Ta2ZrC3 (space group I4/mmm) was studied in GGA-PBEsol, where its calculated band gap equals 0.00 eV. WVC2 (space group P-6m2) was studied in r²SCAN+SOC, where its calculated band gap equals 0.00 eV. cubic strontium fluoride (space group Fm-3m) was studied in GGA-PBE, where its calculated band gap equals 7.03 eV. Within HSE, titanium dibromide (space group Fm-3m) is found to have a calculated band gap of 2.96 eV. AlBPSb (space group P3m1) (uniaxial strain ε = +2.4% along [0001]) was studied in GW (G₀W₀@PBE), where its calculated band gap equals 1.05 eV. Within GW (G₀W₀@PBEsol), ordered CdSe0.5Te0.5 (space group P-4m2) is found to have a calculated band gap of 1.03 eV. Within revPBE, carbon (space group Fd-3m) (-0.8% biaxial strain parallel to (001)) is found to have a calculated band gap of 4.06 eV. Experimentally, unstrained C (diamond, Fd-3m) has a band gap of 5.5 eV. rock-salt barium telluride ((001) plane strained biaxially by +2%, remaining dimensions unchanged) was studied in revPBE, where its calculated band gap equals 1.50 eV. discandium carbide (space group R-3m) (lattice parameters set to Y2C values) was studied in GGA-PBE, where its calculated band gap equals 0.00 eV. PbAl2C2 (space group P-3m1) was studied in LAK, where its calculated band gap equals 0.00 eV. zinc-blende BP (space group F-43m) (-0.75% biaxial strain in the (110) plane) was studied in GW (G₀W₀@PBE), where its calculated band gap equals 1.82 eV. When unstrained BP (F-43m) is measured, the band gap is 2.0 eV (298 K). ordered AlSb0.5P0.5 (space group R-3m) was studied in GGA-PBE, where its calculated band gap equals 0.00 eV. Within GGA-PBEsol, rock-salt lanthanum monosulfide (at a pressure of 1.5 GPa) is found to have a calculated band gap of 0.00 eV. In experiments on LaS (Fm-3m) at ambient pressure, the band gap is 0 eV (a metal, no gap). cubic gallium phosphide was studied in GW (G₀W₀@PBEsol), where its calculated band gap equals 2.18 eV. In experiments on it, the band gap is 2.35 eV. Within HSE06@PBE, zinc-blende beryllium selenide (space group F-43m) is found to have a calculated band gap of 3.45 eV. Measurements on it find a band gap of 4.2 eV. rock-salt calcium sulfide (space group Fm-3m) (uniaxial strain ε = -1.2% along [001]) was studied in WC, where its calculated band gap equals 2.13 eV. When unstrained CaS (Fm-3m) is measured, the band gap is 4.4 eV (indirect). Within PW91+SOC, CuAu-ordered GaAlAs2 (space group P-4m2) is found to have a calculated band gap of 0.98 eV. Within r²SCAN, cobalt monogermanide (space group Pm-3m) is found to have a calculated band gap of 0.00 eV. In the lab, CoGe (P213) shows a band gap of 0 eV (metallic, no gap). rock-salt SrTe (space group Fm-3m) (+2.4% biaxial strain in the (110) plane, other dimensions held) was studied in PBE0@PBE, where its calculated band gap equals 3.14 eV. In the lab, unstrained SrTe (Fm-3m) shows a smallest direct gap of 3.6 eV (optical spectroscopy). TiTaN2 (space group P-6m2) (lattice parameters set to HfTaN2 values) was studied in LDA (VWN), where its calculated band gap equals 0.00 eV. HfAu2Zn (space group Fm-3m) was studied in GGA-PBEsol, where its calculated band gap equals 0.00 eV. Within PBE0@PBE, GaAlN2 (space group R3m) (+0.8% biaxial strain in the (0001) plane) is found to have a calculated band gap of 4.58 eV. zinc oxide (space group F-43m) ((001) plane strained biaxially by +2%, remaining dimensions unchanged) was studied in WC, where its calculated band gap equals 0.51 eV. In experiments on unstrained ZnO (zinc blende, F-43m), the band gap is 3.27 eV. YGaN2 (space group P-4m2) was studied in rSCAN, where its calculated band gap equals 0.83 eV. B1 magnesium oxide ([001], [110] shear strain component = +4.5%) was studied in PBE+D3(BJ), where its calculated band gap equals 4.54 eV. Experimentally, unstrained MgO (rock-salt, Fm-3m) has a band gap of 7.8 eV (approximate). lithium zinc phosphide (space group F-43m) (uniaxial strain ε = -1.5% along [111]) was studied in HSE06@PBE, where its calculated band gap equals 1.84 eV. When unstrained LiZnP (half-Heusler, F-43m) is measured, the band gap is 2.04 eV. Within GW (G₀W₀@PBE), zinc-blende aluminum phosphide (space group F-43m) (uniaxial strain ε = +1.6% along [001]) is found to have a calculated band gap of 2.29 eV. Experimentally, unstrained AlP (cubic, F-43m) has a band gap of 2.4 eV (298 K). ordered Mg0.5Zn0.5O (space group P4/mmm) was studied in HSE, where its calculated band gap equals 3.43 eV. In the lab, Mg0.5Zn0.5O (alloy) shows a band gap of 4.5 eV (film, metastable solid solution). NaNCO (space group R3m) (+1% biaxial strain parallel to (0001)) was studied in GGA-PBEsol, where its calculated band gap equals 4.38 eV. Within PBE0, B2AsSb (space group P-4m2) (at 4 GPa) is found to have a calculated band gap of 2.07 eV. Within LDA, anti-CdI2-type tantalum hemicarbide (at a pressure of 3 GPa) is found to have a calculated band gap of 0.00 eV. As measured, Ta2C (P-3m1) at ambient pressure has a band gap of 0 eV (a metal, no gap). Within GGA-PBEsol, beta-PdCu (+2.4% biaxial strain parallel to (001)) is found to have a calculated band gap of 0.00 eV. In the lab, unstrained PdCu (Pm-3m) shows a band gap of 0 eV (metallic, no gap).